Simulation summary

At the rev-vdW-DF2 level, intermetallic Ba2Cu in I4/mmm (using the Ba2Ag cell parameters) (remark: without LO-TO splitting) shows a highest zone-center phonon frequency of 92 cm⁻¹.
At the hybrid DFT (HSE06) level, intermetallic Ni2AuCd in P4/mmm shows a lowest optical phonon at the zone centre (negative if imaginary) of 77.28 cm⁻¹.
At the DFT (PBEsol) level, barium hafnium sulfide (Ba2HfS4) in I4/mmm ((001) biaxial strain, ε = -2.25%) (remark: without LO-TO splitting) shows a highest zone-center phonon frequency of 423 cm⁻¹.
According to hybrid DFT (HSE06), indium(III) arsenate (InAsO4) in I-4 (remark: doubtful: two programs disagree under PBEsol) has a lattice constant c of 7.861 Å.
According to DFT (r2SCAN), Ca3MgO4 in Cmmm has a volume of 12.7 Å³ per atom.
At the PET-MAD-S 1.6 (machine-learned potential) level, intermetallic V2Al in Fmmm shows a formation energy of -0.17 eV per atom.
According to DFT (r2SCAN), lanthanum scandium oxide (LaSc3O6) in R-3 has a calculated band gap of 4.43 eV.
At the DFT (r2SCAN) level, intermetallic PdNiCuIn in I-4m2 shows a volume of 14.1 Å³ per atom.
According to DFT (r2SCAN), titanium molybdenum nitride (Ti3MoN2) in Imm2 has a volume of 12.4 Å³ per atom.
According to DFT (r2SCAN), barium strontium magnesium antimonide (BaSr3Mg2Sb4) in Cm has a static dielectric constant of 14.5.
At the r2SCAN+D3(BJ) level, 1T-hafnium diselenide in P-3m1 (sheared by +4.5% between the [1-100] and [0001] axes) shows a lowest optical phonon at the zone centre (negative if imaginary) of 103.4 cm⁻¹.
At the hybrid DFT (HSE06) level, GeSH2 in Cm shows a calculated band gap of 2.89 eV.
According to PET-MAD-S 1.6 (machine-learned potential), InCuHgSiS4 in I-4 (using the AgCuHgSiS4 cell parameters) has a lowest optical phonon at the zone centre (negative if imaginary) of -73.61 cm⁻¹.
According to r2SCAN+D3(BJ)-ATM, wurtzite-stannite MgCu2SiSe4 (uniaxial [010] strain of -2.4%) has a volume of 21.5 Å³ per atom. When unstrained MgCu2SiSe4 (Pmn21) is measured, the volume is 21.98 Å³/atom (293 K, diffraction).
At the AM05 level, barium lead tungsten oxide (BaPbWO6) in P312 shows a mean electronic relative permittivity of 4.910 and a long-wavelength refractive index (mean over directions) of 2.216.
According to DFT (PBEsol), SrPbHf2O6 in Imm2 (-1% uniaxial strain along [001]) has a volume of 13.6 Å³ per atom.
At the DFT (PBEsol) level, potassium magnesium antimonide (KMgSb) in P63/mmc shows a formation energy of -0.46 eV per atom.
According to PET-OMAD-S (machine-learned potential), intermetallic AuCu4Sn3 in Pmm2 has a formation energy of 0.00 eV per atom.
According to hybrid DFT (HSE06), zirconium titanium sulfide (Zr3TiS8) in P1 (remark: doubtful: it includes the strain energy of another functional's geometry) has an energy of mixing from TiS2 and ZrS2 in the P21/c structure of 13.99 meV/atom.
At the hybrid DFT (HSE06) level, Be5Co in F-43m shows a density of states within about 0.2 eV of the Fermi level of 0.311 states/eV per atom.
According to HISS, intermetallic MgCu2Ga in P4/mmm has a calculated band gap of 0.00 eV.
At the DFT (PBEsol) level, Sr4BiTe2Br in I4/mmm shows a volume of 35.9 Å³ per atom.
According to optB88-vdW, HfNbAg in P4/nmm has a density of states within about 0.2 eV of the Fermi level of 0.826 states/eV per atom.
At the HSE06+D3(BJ) level, MoBr6 in P-31m (at 1.5 GPa) shows a volume of 25.8 Å³ per atom.